Sc2In2GaN5 (Cm), +4.5% shear strain between [100] and [010] | DFT-PBE | calculated energy gap 1.7 eV
TiSeTe (P3̄m1) | PBE+D3(BJ) | formation energy from the elements -0.8 eV/atom
BaAlSn (P6̄m2) | DFT-PBEsol | formation energy from the elements -0.5 eV/atom
HfCrN₂ (P6̄m2) | DFT-r2SCAN (remark: doubtful: it includes the strain energy of another functional's geometry) | formation energy from the elements -0.9 eV/atom
sodium (Im3̄m) | DFT-PBEsol | V/N 36 Å3/atom [observed: volume 37.71 Å³/atom (5 K, diffraction)]
Zr₂VN (P6₃/mmc), at the lattice parameters of Zr₂AlN | DFT-r2SCAN | magnetic moment per atom 0.5 Bohr magnetons per atom
HfGe2SiO8 (Immm) | HSE06@PBE | calculated direct band gap 3.770 eV
ordered MoS₁.₇₅Se₀.₂₅ (Cm) | GFN1-xTB (tight binding) (remark: doubtful: it relaxed to a cell whose proportions differ from the given one's by over 8%) | calculated direct band gap 1.107 eV
Zr₃VC₄ (Pm3̄m) | DFT (LDA) | DOS within ~0.2 eV of E_F 0.342 states/eV per atom
calcium metaplumbate (I4/mcm) | LAK | directionally averaged hole effective mass (harmonic mean) 1.331 m₀
cubic cesium lead fluoride (Pm3̄m) | PET-MAD-S 1.6 (machine-learned potential) | V/N 23 Å3/atom [observed: volume 22.12 Å³/atom (diffraction)]
SnSi₁₃ (R3), at the lattice parameters of GeSi₁₃ | SCAN | calculated direct band gap 1.603 eV
BaSrOSe (P4/mmm), at a pressure of 4 GPa | DFT-HSE06 | calculated direct band gap 2.869 eV
ordered K₀.₅Li₀.₅TaO₃ (R3), (0001) biaxial strain, ε = -2.4% | CHGNet 0.3.0 (machine-learned potential) | V/N 12 Å3/atom
Ga5AlN5P (P3m1), at 4 GPa | DFT (LDA) | DOS within ~0.4 eV of E_F 0.053 states/eV per atom
NbWSe₂Te₂ (P6̄m2), -1.5% [112̄0] uniaxial strain | DFT (LDA) | DOS within ~0.2 eV of E_F 0.540 states/eV per atom | energy relative to the unstrained structure 2.393 meV/atom | uniaxial tensile stress (negative in compression) -2.040 GPa